{"formula": "Ca1 Cr4 Ni3 O12", "sg": "Im-3", "xc": "PBE+U", "total magnetic moment per atom [μB per atom]": 0.70}
{"formula": "breithauptite (NiSb)", "sg": "P63/mmc", "case": "started as P63/mmc", "xc": "PBE", "a-axis lattice constant [Å]": 3.965, "c lattice constant [Å]": 5.155, "D_calc [g/cm3]": 8.540, "avg. NN distance rNN [Å]": 2.602, "smallest separation between any nickel atom and another atom [Å]": 2.577, "experiment": "a = 3.935, c = 5.136 Å (diffraction), density = 8.74 g/cm³ (hexagonal, 298 K)"}
{"formula": "Mo1 N2 Ti1", "sg": "P-6m2", "xc": "WC", "electronic DOS in a window of about ±0.2 eV centered on the Fermi energy [states/eV per atom]": 0.599, "average Fermi velocity [10⁵ m/s]": 2.574}
{"formula": "C2 Ge2 Hf1 Si3", "sg": "P3m1", "xc": "PET-MAD-S 1.6 (machine-learned potential)", "C44 [GPa]": 56.26}
{"formula": "Cd1 Ge1 Mg1 O6 Sn1", "sg": "R3", "case": "-1% uniaxial strain along [1-100]", "xc": "PBEsol", "cell volume per atom [A^3/atom]": 10.9}
{"formula": "Al1 B2 In1 N4", "sg": "R3m", "xc": "PET-OMAD-S (machine-learned potential)", "cell volume per atom [A^3/atom]": 9.2}
{"formula": "S1 Se3 Sn1 Zr1", "sg": "P3m1", "case": "+1.2% biaxial strain in the (0001) plane", "xc": "rev-vdW-DF2", "computed lowest direct band-gap energy E_dir [eV]": 0.914}
{"formula": "Fe2CoAu", "sg": "P4/mmm", "case": "-3% biaxial strain in the (110) plane", "xc": "EAM (force field)", "cell volume per atom [A^3/atom]": 12.0}